| formula | symmetry | case | method | remark | result | observed |
|---|---|---|---|---|---|---|
| NaInS2 | R-3m | - | DFT-PBEsol | without LO-TO splitting | maximum zone-center phonon frequency (no LO-TO splitting) 285 cm⁻¹ | NaInS2 (rhombohedral layered, R-3m): highest zone-centre phonon = 293 cm⁻¹ (film, 300 K, Raman) |
| Ge2SbBiTe5 | No. 156 | - | DFT (LDA) | - | formation energy from the elements -0.13 eV per atom | - |
| SnZr2Sr3O9 | No. 123 | - | DFT-PBE | - | harmonic mean of the directional hole effective masses 1.372 m_0; G_Hill 88.66 GPa; Hill Young's modulus E_H 222.0 GPa; elastic tensor component C11 298.2 GPa; elastic tensor component C12 72.99 GPa | - |
| CdCa3O4 | No. 65 | uniaxial strain ε = -0.5% along [100] | HSE06@PBE | - | calculated min. direct gap 4.549 eV | - |